DFT results

Q: What does DFT (r2SCAN) give for Sc$_5$Co$_4$Pd [No. 123] (remark: doubtful: the cells may be in different spin or electronic states, so their differences needn't come from the stated change)?
A: The volume is 15.5 Å³ per atom.

Q: What does HSEsol give for NiAuAg2 [R3m] (remark: doubtful)?
A: The volume is 15.6 Å³ per atom.

Q: What does DFT (r2SCAN) give for ZnYSn$_2$ [No. 139]?
A: The volume is 23.2 Å³ per atom.

In experiments on PdSn2 (I41/acd), the volume is 21.37 Å³/atom (diffraction).
Task: estimate the DFT (LDA) result for PdSn$_2$ [No. 225].
Answer: volume 21.8 Å³ per atom

Q: What does HSE12s+SOC give for ordered WGe$_{0.25}$Si$_{1.75}$ [No. 99]?
A: The volume is 13.5 Å³ per atom.

Q: What does DFT (LDA) give for Na4Br2IClF4 [Amm2]?
A: The volume is 18.7 Å³ per atom.

Q: What does DFT (r2SCAN) give for SrSc$_2$O$_4$ [No. 227]?
A: The volume is 14.2 Å³ per atom.

Task: estimate the WC result for Rb$_3$TaTeSePo$_2$ [No. 8].
Answer: volume 40.8 Å³ per atom

Q: What does optB88-vdW give for ZrZnSn2 [P4/mmm]?
A: The volume is 21.6 Å³ per atom.

Task: estimate the DFT (r2SCAN) result for ordered Zn$_{0.5}$Mg$_{0.5}$Se$_{0.25}$Te$_{0.75}$ [No. 160].
Answer: volume 29.3 Å³ per atom

Q: What does SevenNet-0 (machine-learned potential) give for VMoGe4 [C2/m]?
A: The volume is 15.2 Å³ per atom.

Task: estimate the DFT-PBEsol result for CdHOBr [P63mc] (+1.5% biaxial strain in the (0001) plane).
Answer: volume 16.2 Å³ per atom

As measured, PbS (Fm-3m) at ambient pressure has a volume of 26.06 Å³/atom (250 K, diffraction).
Q: What does optB86b-vdW give for PbS [P21/m] (at 1.5 GPa)?
A: The volume is 27.8 Å³ per atom.

Task: estimate the HISS+SOC result for LiAgZnSiSe$_3$Te [No. 1].
Answer: volume 24.5 Å³ per atom

In the lab, Nb3In (Pm-3n) shows a volume of 18.64 Å³/atom (diffraction).
Task: estimate the DFT (r2SCAN) result for Nb3In [P4/mmm].
Answer: volume 18.8 Å³ per atom

Q: What does TPSS give for Al2GaSbAs2 [P1]?
A: The volume is 25.2 Å³ per atom.